crystal	symmetry	functional	volume [Å³ per atom]	observed
HfZr2N3	I4/mmm	optB88-vdW	12	-
Cu3TaS4	I-42m	PET-MAD-S 1.6 (machine-learned potential)	19	-
pyrite FeS2	Pa-3	PBE	13	volume = 13.25 Å³/atom (diffraction)
hcp yttrium	P6_3/mmc	r2SCAN	33	volume = 33.79 Å³/atom (diffraction)
SrZn2Ge2	I4/mmm	PBEsol	20	-
GaIn2As2Sb	I-4m2	r2SCAN	29	-
inverse perovskite Sc3AlC	-	optB88-vdW	18	-
Li4MgZn3As4	P-43m	PET-OMAD-S (machine-learned potential)	18	-